DFT results

AgP2S6Sc (P-31c), atomically thin sheet, layer count 1
functional: r²SCAN
m_e*: 6.37 m_0

PtS2 (P-3m1), atomically thin sheet, layer count 1
functional: PBE+D3(BJ)
m_e*: 0.39 m_0

Si11Sn (C2)
functional: LDA
remark: doubtful: it relaxed to a cell whose proportions differ from the given one's by over 8%
m_e*: 0.35 m_0

Ge2SSe2Sn2Te (Pm)
functional: GGA-PBEsol
m_e*: 0.36 m_0

Al2InN4Sc (Cm)
functional: GGA-PBE
m_e*: 0.57 m_0

In2SeTe (C2/m), atomically thin sheet, 2-layer-thick film
functional: r2SCAN+D3(BJ)
remark: doubtful: two programs disagree under rev-vdW-DF2
m_e*: 0.40 m_0

AlAs6Ga6InP2 (Cm)
functional: PBE+D3
m_e*: 0.03 m_0

Al5InWO12 (P1)
functional: GGA-PBE
m_e*: 2.92 m_0

BaO6SrTiZr (I-4)
functional: GGA-PBE
m_e*: 0.63 m_0

SeTeZn2 (P2)
functional: PBE+rVV10L+U
m_e*: 0.08 m_0

GaInP2 (Cm)
functional: r²SCAN
remark: doubtful
m_e*: 0.25 m_0
experiment: GaInP2 (alloy, F-43m): electron mass 0.092 m_e (film, optically detected cyclotron resonance)

Al2PAs (Pmn21)
functional: LDA
remark: doubtful
m_e*: 0.32 m_0

Mg2CdHg2S5 (I-4m2)
functional: LDA
m_e*: 0.13 m_0

Al4MgO8Zn (F-43m)
functional: r2SCAN+D3(BJ)-ATM
m_e*: 0.38 m_0

AgBiCs2 (Cmcm)
functional: PBE+D3(BJ)
m_e*: 0.20 m_0

GeN4SnZn2 (Pc)
functional: GGA-PBE
m_e*: 0.09 m_0

SSeW (P-3m1), atomically thin sheet, 4-layer-thick film
functional: PBE+D3(BJ)
m_e*: 0.54 m_0

In5GaTe3Se3 (Cm)
functional: PBE+D3(BJ)
remark: doubtful: the gap is so narrow that the bands may be inverted
m_e*: 0.05 m_0

Li3PSSe3 (Cm)
functional: LDA
m_e*: 1.10 m_0

HfPt2S6 (C2/m), atomically thin sheet, layer count 1
functional: PBE+D3(BJ)
m_e*: 0.81 m_0

AsMg6P3 (R-3m)
functional: PW91
m_e*: 0.30 m_0

CdCl8Mg2Zn (P-1)
functional: optB86b-vdW
m_e*: 0.45 m_0

AlGaO6Sc2 (Cm)
functional: GGA-PBEsol
m_e*: 0.53 m_0

Bi2MnTe4 (R-3m)
functional: PBE+D3(BJ)
remark: doubtful: the gap is so narrow that the bands may be inverted
m_e*: 0.78 m_0

K2La2Zr3SnO12 (I4mm)
functional: r2SCAN+D3(BJ)-ATM
remark: doubtful
m_e*: 0.76 m_0

AlGaIn2Se4, atomically thin sheet
functional: GGA-PBE
m_e*: 0.19 m_0

SnGeSiN4 (P21/m)
functional: GGA-PBE
m_e*: 0.27 m_0

4H-CdI2 (P63mc)
functional: PBE+D3(BJ)
m_e*: 0.44 m_0

Pd2ScSn2Ta (R3m)
functional: GGA-PBE
m_e*: 0.77 m_0

Cu2KO4Rb (Amm2)
functional: PW91
m_e*: 1.36 m_0

Ba4Hf3S12Zr (P-1)
functional: GGA-PBEsol
m_e*: 0.27 m_0

GeO12Si2Sn3 (P1)
functional: GGA-PBE
m_e*: 0.49 m_0